First-principles data

crystal & space group & system & method & remark & result & measured \\
\hline
Sn5Si4C3 & Pm & - & r2SCAN & - & calculated band gap Eg 0.00 eV & - \\
In₃KRb₂Sb₂ & No. 166 & - & PBEsol & - & cell volume per atom 33.9 Å³/atom & - \\
C₂₀H₁₄F₄O₄ & No. 2 & at a pressure of 1 GPa & HSE06+D3(BJ) & - & cell volume per atom 9.4 Å³/atom & C20H14F4O4 (P-1) at ambient pressure: volume 10.13 Å³/atom (203 K, diffraction) \\
TiMoCSi & No. 160 & at a pressure of 3 GPa & BLYP & - & calculated band gap Eg 0.00 eV & - \\
CoRu₃NbTa₃ & No. 38 & - & PBEsol+DMFT & - & largest local d moment surviving at long times in the paramagnet 0.294 μB; maximum equal-time d-shell moment 1.734 μB; quasiparticle mass renormalisation 1.200 & - \\
Ba2PdO2F2 & I4/mmm & - & optB88-vdW & - & mean density of states in a window of roughly ±0.2 eV centred on EF 0.552 states/eV per atom & - \\
CoMnGe & No. 194 & -2.25% [112̄0] uniaxial strain & PBEsol & - & mean density of states in a window of roughly ±0.2 eV centred on EF 0.805 states/eV per atom; spin polarization near the Fermi level -12.55 %; maximum local spin moment 2.453 μB; E(ε) − E(0) 4.771 meV atom⁻¹; stress along the uniaxial loading direction (positive for tension) -5.738 GPa & CoMnGe (hexagonal Ni2In-type, P63/mmc): ordered moment 2.4 μB (for Mn, NMR) \\
ZrMgNa₂SeS₃ & No. 6 & - & HSE06 & doubtful: it includes the strain energy of another functional's geometry & formation energy from the elements -1.54 eV atom⁻¹ & - \\
GaHgSbTe & No. 160 & - & SevenNet-l3i5 (machine-learned potential) & - & GH 13.26 GPa; VRH Young's modulus 34.88 GPa; elastic stiffness constant C11 52.76 GPa; elastic stiffness constant C12 24.16 GPa; elastic stiffness constant C13 18.57 GPa; elastic stiffness constant C33 54.71 GPa & - \\
AlAg₆In & No. 123 & - & PBEsol & - & crystallographic density Dx 9.640 g cm⁻³; avg. NN distance rNN 2.816 Å; a-axis length 5.967 Å; c-axis lattice parameter 3.817 Å; average of the 12 shortest interatomic distances from the In site 2.931 Å & - \\
ZnH₂ & No. 136 & lattice parameters set to MgH₂ values & AM05 & - & calculated band gap Eg 0.34 eV & - \\
Hf2AgAs4 & P-4m2 & - & PBEsol & - & mean density of states in a window of roughly ±0.2 eV centred on EF 0.177 states/eV per atom & - \\
C₃H₃BrO₂ & No. 36 & at a pressure of 3 GPa & vdW-DF-C09 & doubtful & electron effective mass 3.11 m0 & - \\
NbCo8 & I4/mmm & - & SevenNet-l3i5 (machine-learned potential) & without LO-TO splitting & top zone-centre optical mode 260 cm-1 & - \\
Ni₉Fe₇ & No. 139 & - & PBEsol & not the ground state; doubtful: it relaxed to a cell whose proportions differ from the given one's by over 8% & net magnetization 0.66 μ_B/atom & - \\
Ta3ReS6Se2 & Imm2 & +3% biaxial strain in the (010) plane & optB88-vdW & - & mean density of states in a window of roughly ±0.4 eV centred on EF 0.413 states/eV per atom & - \\
KGaPbS4 & I-4 & on the lattice of KGaSnS4 & r2SCAN & - & Debye temperature from elastic constants 172.8 K & - \\
NiCo₅ & No. 65 & - & OFR2 & - & mean density of states in a window of roughly ±0.2 eV centred on EF 1.051 states/eV per atom; spin polarization near the Fermi level -73.79 %; maximum local spin moment 1.713 μB & - \\
Lu₂C & No. 164 & - & HSE06 & - & calculated band gap Eg 0.00 eV & - \\
orthorhombic CuLa₂O₄ & - & [001], [100] shear strain component = +1.5% & PBEsol+DMFT & - & largest local d moment surviving at long times in the paramagnet 0.794 μB; maximum equal-time d-shell moment 0.919 μB & - \\
InAl₂Cu₃Se₆ & No. 5 & - & PET-OMat-S+D3(BJ) (machine-learned potential) & - & cell volume per atom 20.8 Å³/atom & - \\
Fe3N8 & R-3m & spins up-up-down & WC & - & maximum local spin moment 0.977 μB; relative energy ΔE (FM start = 0) 48.75 meV per Fe atom & - \\
InMn₂CuTe₄ & No. 121 & - & PBEsol+U & - & net magnetization 0.00 μ_B/atom & - \\
KCsSe & No. 129 & lattice parameters set to CsTlSe values & PBEsol & - & strong-absorption onset (α = 10 μm⁻¹) 3.240 eV; reflectivity R(λ = 589 nm) 15.74 %; real part of the complex refractive index at 589 nm 2.315; k at 589 nm 0.000; real part of the complex refractive index at 193 nm 1.119; k at 193 nm 1.046 & - \\
W₂ZrNbC₄ & No. 2 & - & MACE-MPA-0 (machine-learned potential) & - & cell volume per atom 11.2 Å³/atom & - \\
Al₃Zn₇ & No. 12 & - & PET-OMat-S (machine-learned potential) & - & cell volume per atom 15.6 Å³/atom & - \\
LiHS & No. 26 & - & PBEsol & - & formation energy from the elements -0.79 eV atom⁻¹ & LiHS (phase not stated): formation enthalpy -254.4 kJ/mol \\
Al₅Ir₂Nb & No. 139 & - & MACE-MPA-0 (machine-learned potential) & - & elastic stiffness constant C44 91.05 GPa; Poisson's ratio (Voigt–Reuss–Hill average) 0.248; longitudinal wave velocity of the polycrystalline aggregate 5.688 km s⁻¹; transverse wave speed cT in a polycrystalline solid 3.294 km s⁻¹; Debye temperature from elastic constants 441.1 K & - \\
C₆H₅I₂N & No. 19 & +2% (010) biaxial strain, out-of-plane dimension fixed & PBEsol+D3 & - & mh* (harmonic average over directions) 5.765 m0 & - \\
SnInCu & No. 166 & - & HISS+SOC & - & calculated band gap Eg 0.00 eV & - \\
AlScIn₂O₆ & No. 12 & - & evGW@r²SCAN & - & calculated minimum direct energy gap 3.704 eV & - \\
V₂GeO₆ & No. 12 & AFM stacking of FM (010) layers & MS-B86bl & doubtful: it includes the strain energy of another functional's geometry & energy relative to the ferromagnetically initialized configuration 12.41 meV per V atom & - \\